DFT results

Compound, Space group, lab value, Method, Remark, Energy of formation [eV/atom]
AlCuCo2, "P4/mmm, #123", -, revTPSS, doubtful: it includes the strain energy of another functional's geometry, -0.09
Al6NbTi, "Cmmm, #65", -, DFT-r2SCAN, -, -0.46
SnMoTe4, P-6m2, -, rVV10, -, -0.02
HfTi3Se8, Cmmm, -, vdW-DF2, doubtful: it includes the strain energy of another functional's geometry, -0.60
VTaTiSi6, "P2, #3", -, PET-MAD-S 1.6 (machine-learned potential), -, -0.48
SnCoFeMn, "F-43m, #216", -, optB88-vdW, -, 0.03
Al2Co6Mn3Sb, "P-3m1, #164", -, DFT-PBE, -, -0.27
VMn2Sr2F12, "P-1, #2", -, PBE+U, -, -3.44
WTiC2, "P4/mmm, #123", -, revPBE, -, -0.49
Ga2InSb3, "P6_3mc, #186", -, SevenNet-l3i5+D3(BJ) (machine-learned potential), -, -0.05
Ta2LiNaO6, "R3, #146", -, DFT (LDA), -, -3.07
Nb2Ti2CN, Pm, -, rev-vdW-DF2, doubtful: it includes the strain energy of another functional's geometry, -0.97
Cs2TlBiI6, Fm-3m, -, PW91, doubtful: it includes the strain energy of another functional's geometry, -1.25
Sc2Ge2Te5, "P-3m1, #164", -, DFT-r2SCAN, doubtful: it includes the strain energy of another functional's geometry, -0.76
WSeTe, "Pnnm, #58", -, r²SCAN+rVV10, doubtful: it includes the strain energy of another functional's geometry, -0.32
NbLiS3, "C2/m, #12", -, DFT-PBE, doubtful: it includes the strain energy of another functional's geometry, -0.97
CSi3, "C2, #5", -, MACE-MPA-0 (machine-learned potential), -, 0.43
IrCo3, Cmmm, -, MACE-MPA-0 (machine-learned potential), -, 0.05
α-GeTe, R3m, formation enthalpy -49.6 kJ/mol (at 298 K), DFT (LDA), doubtful: it includes the strain energy of another functional's geometry, -0.08
Sb4O3S3, "C2, #5", -, PBE+D3(BJ), -, -0.74
PbGe2Se3, "P-3m1, #164", -, DFT-r2SCAN, -, -0.30
In2Co3, "R-3m, #166", -, DFT-PBEsol, doubtful: it includes the strain energy of another functional's geometry, 0.08
Hg3SSeTe, "P3m1, #156", -, MACE-MPA-0 (machine-learned potential), -, -0.16
SnGeO4, "F-43m, #216", -, DFT (LDA), -, -1.51